Simulation summary

[r2SCAN meta-GGA] Rb2Pt(IO3)6 [R-3]: rate of change of the band gap with pressure = 27.6 meV/GPa, computed band-gap deformation potential dE_g/d ln V = -0.77 eV, computed volume deformation potential of the minimum direct band gap = -0.74 eV, bulk modulus = 27.9 GPa
[r2SCAN meta-GGA] NbZrBiO₆ [P3̄1c, #163]: rate of change of the band gap with pressure = -30.2 meV/GPa, computed band-gap deformation potential dE_g/d ln V = 4.07 eV, computed volume deformation potential of the minimum direct band gap = 3.17 eV, bulk modulus = 135 GPa
[r²SCAN+U] CoYBa₂O₅ [P2₁/c, #14]: rate of change of the band gap with pressure = -13.1 meV/GPa, computed band-gap deformation potential dE_g/d ln V = 1.09 eV, computed volume deformation potential of the minimum direct band gap = 1.32 eV, d ln μ/d ln V of the magnetic moment μ = 0.04, bulk modulus = 83.2 GPa
[r²SCAN+rVV10] SnSr₂S₄ [Pnma, #62]: rate of change of the band gap with pressure = 9.2 meV/GPa, computed band-gap deformation potential dE_g/d ln V = -0.34 eV, computed volume deformation potential of the minimum direct band gap = -0.34 eV, bulk modulus = 36.9 GPa
[r²SCAN+rVV10] CaYCuTeSe2 [Cmcm]: rate of change of the band gap with pressure = 5.3 meV/GPa, computed band-gap deformation potential dE_g/d ln V = -0.24 eV, computed volume deformation potential of the minimum direct band gap = -0.24 eV, bulk modulus = 46.0 GPa
[r²SCAN+rVV10] C₉H₁₄N₄O [P1̄, #2]: rate of change of the band gap with pressure = -90.3 meV/GPa, computed band-gap deformation potential dE_g/d ln V = 1.15 eV, computed volume deformation potential of the minimum direct band gap = 1.14 eV, bulk modulus = 12.8 GPa
[r²SCAN+rVV10] GaGeSe₃ [P3̄1m, #162]: rate of change of the band gap with pressure = -42.1 meV/GPa, computed band-gap deformation potential dE_g/d ln V = 1.14 eV, computed volume deformation potential of the minimum direct band gap = -0.90 eV, bulk modulus = 27.1 GPa
[r2SCAN meta-GGA] CrN₂ (chromium dinitride) [P6̄m2, #187]: rate of change of the band gap with pressure = 4.1 meV/GPa, computed band-gap deformation potential dE_g/d ln V = -1.36 eV, computed volume deformation potential of the minimum direct band gap = -2.10 eV, bulk modulus = 328 GPa; vs experiment: CrN2 (P63/mmc): bulk modulus = 286 GPa (in situ high-pressure X-ray diffraction)
[r²SCAN+rVV10] C₃₆H₄₄ [P1̄, #2]: rate of change of the band gap with pressure = -112 meV/GPa, computed band-gap deformation potential dE_g/d ln V = 1.50 eV, computed volume deformation potential of the minimum direct band gap = 0.92 eV, bulk modulus = 13.4 GPa
[r²SCAN+rVV10] Cs₈As₂Te [Immm, #71]: rate of change of the band gap with pressure = 60.4 meV/GPa, computed band-gap deformation potential dE_g/d ln V = -0.85 eV, computed volume deformation potential of the minimum direct band gap = -1.32 eV, bulk modulus = 14.0 GPa
[r2SCAN meta-GGA] vesignieite BaCu₃V₂O₁₀H₂ [C2/m, #12]: rate of change of the band gap with pressure = -10.6 meV/GPa, computed band-gap deformation potential dE_g/d ln V = 0.96 eV, computed volume deformation potential of the minimum direct band gap = 0.64 eV, d ln μ/d ln V of the magnetic moment μ = 0.16, bulk modulus = 90.5 GPa
[r²SCAN+U] VCrGaO₆ [P4₂nm, #102]: rate of change of the band gap with pressure = 2.2 meV/GPa, computed band-gap deformation potential dE_g/d ln V = -0.53 eV, computed volume deformation potential of the minimum direct band gap = -0.81 eV, d ln μ/d ln V of the magnetic moment μ = 1.13, bulk modulus = 234 GPa
[r2SCAN meta-GGA] GaPdAg₂F₆ [P1̄, #2]: rate of change of the band gap with pressure = 4.4 meV/GPa, computed band-gap deformation potential dE_g/d ln V = -0.29 eV, computed volume deformation potential of the minimum direct band gap = -0.66 eV, d ln μ/d ln V of the magnetic moment μ = 0.06, bulk modulus = 66.1 GPa
[r²SCAN+rVV10] Cu₂Mg₂Ca₃Sb₄ [P3̄m1, #164]: rate of change of the band gap with pressure = -25.5 meV/GPa, computed band-gap deformation potential dE_g/d ln V = 1.30 eV, computed volume deformation potential of the minimum direct band gap = -1.51 eV, bulk modulus = 50.9 GPa
[r2SCAN meta-GGA] IrTaP₃O₁₂ [P1, #1]: rate of change of the band gap with pressure = -8.2 meV/GPa, computed band-gap deformation potential dE_g/d ln V = 0.53 eV, computed volume deformation potential of the minimum direct band gap = -0.30 eV, d ln μ/d ln V of the magnetic moment μ = 0.01, bulk modulus = 65.0 GPa
[r²SCAN+rVV10] GeF₂ (germanium difluoride) [Pnma, #62]: rate of change of the band gap with pressure = 7.0 meV/GPa, computed band-gap deformation potential dE_g/d ln V = -0.13 eV, computed volume deformation potential of the minimum direct band gap = -0.24 eV, bulk modulus = 19.1 GPa
[r2SCAN meta-GGA] Ni₃Hf₃As₄ [I4̄3d, #220]: rate of change of the band gap with pressure = 5.3 meV/GPa, computed band-gap deformation potential dE_g/d ln V = -0.83 eV, computed volume deformation potential of the minimum direct band gap = -1.74 eV, bulk modulus = 156 GPa
[r²SCAN+rVV10] IrY₆I₁₀ [P1̄, #2]: rate of change of the band gap with pressure = -35.7 meV/GPa, computed band-gap deformation potential dE_g/d ln V = 0.75 eV, computed volume deformation potential of the minimum direct band gap = 0.78 eV, d ln μ/d ln V of the magnetic moment μ = 0.25, bulk modulus = 21.1 GPa
[r2SCAN meta-GGA] K₃P₆N₁₁ [P4₁32, #213]: rate of change of the band gap with pressure = 91.8 meV/GPa, computed band-gap deformation potential dE_g/d ln V = -5.89 eV, computed volume deformation potential of the minimum direct band gap = -5.89 eV, bulk modulus = 64.1 GPa
[r²SCAN+rVV10] InAl4Sb5 [Imm2]: rate of change of the band gap with pressure = -19.3 meV/GPa, computed band-gap deformation potential dE_g/d ln V = 1.06 eV, computed volume deformation potential of the minimum direct band gap = 1.63 eV, bulk modulus = 54.8 GPa
[r2SCAN meta-GGA] Hg₂CdO₆S [P1̄, #2]: rate of change of the band gap with pressure = -9.9 meV/GPa, computed band-gap deformation potential dE_g/d ln V = 0.56 eV, computed volume deformation potential of the minimum direct band gap = -0.82 eV, bulk modulus = 56.1 GPa
[r²SCAN+rVV10] N (nitrogen) [R3̄c, #167]: rate of change of the band gap with pressure = -663 meV/GPa, computed band-gap deformation potential dE_g/d ln V = 2.13 eV, computed volume deformation potential of the minimum direct band gap = 2.26 eV, bulk modulus = 3.2 GPa; vs experiment: bulk modulus = 2.98 GPa (hexagonal ε, high-pressure phase, extrapolated to zero pressure, diamond anvil XRD)
[r²SCAN+rVV10] C₁₄H₁₅O₂₂S₄Sc₃ [P1̄, #2]: rate of change of the band gap with pressure = -42.3 meV/GPa, computed band-gap deformation potential dE_g/d ln V = 1.23 eV, computed volume deformation potential of the minimum direct band gap = 1.22 eV, bulk modulus = 29.1 GPa
[r²SCAN+U] FeYO₄ [I4₁/amd, #141]: rate of change of the band gap with pressure = 5.7 meV/GPa, computed band-gap deformation potential dE_g/d ln V = -0.68 eV, computed volume deformation potential of the minimum direct band gap = -1.19 eV, d ln μ/d ln V of the magnetic moment μ = 0.30, bulk modulus = 120 GPa
[r2SCAN meta-GGA] Sr₄GeN₄ [P2₁/c, #14]: rate of change of the band gap with pressure = 34.4 meV/GPa, computed band-gap deformation potential dE_g/d ln V = -2.39 eV, bulk modulus = 69.5 GPa
[r2SCAN meta-GGA] Ba3MgIrO6 [R-3c]: rate of change of the band gap with pressure = -9.4 meV/GPa, computed band-gap deformation potential dE_g/d ln V = 1.02 eV, computed volume deformation potential of the minimum direct band gap = 0.53 eV, d ln μ/d ln V of the magnetic moment μ = 0.09, bulk modulus = 108 GPa
[r2SCAN meta-GGA] TaNiGa [F-43m]: rate of change of the band gap with pressure = -1.9 meV/GPa, computed band-gap deformation potential dE_g/d ln V = 0.35 eV, computed volume deformation potential of the minimum direct band gap = 0.35 eV, bulk modulus = 183 GPa
[r²SCAN+U] NaFe₃S₂O₁₄H₆ [C2, #5]: rate of change of the band gap with pressure = -20.5 meV/GPa, computed band-gap deformation potential dE_g/d ln V = 1.14 eV, computed volume deformation potential of the minimum direct band gap = 1.15 eV, d ln μ/d ln V of the magnetic moment μ = 0.03, bulk modulus = 55.6 GPa
[r²SCAN+U] Tl4Ni7(PO4)6 [Cm]: rate of change of the band gap with pressure = -6.7 meV/GPa, computed band-gap deformation potential dE_g/d ln V = 0.67 eV, computed volume deformation potential of the minimum direct band gap = 0.37 eV, d ln μ/d ln V of the magnetic moment μ = 0.01, bulk modulus = 99.8 GPa
[r2SCAN meta-GGA] AgCuTiS3 [P21/m]: rate of change of the band gap with pressure = -50.1 meV/GPa, computed band-gap deformation potential dE_g/d ln V = 2.59 eV, computed volume deformation potential of the minimum direct band gap = 2.59 eV, bulk modulus = 51.7 GPa
[r2SCAN meta-GGA] HgCa₂O₂Cl₂ [C2/m, #12]: rate of change of the band gap with pressure = 63.2 meV/GPa, computed band-gap deformation potential dE_g/d ln V = -2.90 eV, computed volume deformation potential of the minimum direct band gap = -2.70 eV, bulk modulus = 45.9 GPa
[r²SCAN+U] Ru₂NiBaO₈ [C2/m, #12]: rate of change of the band gap with pressure = -56.3 meV/GPa, computed band-gap deformation potential dE_g/d ln V = 1.87 eV, computed volume deformation potential of the minimum direct band gap = 1.87 eV, d ln μ/d ln V of the magnetic moment μ = 0.14, bulk modulus = 33.1 GPa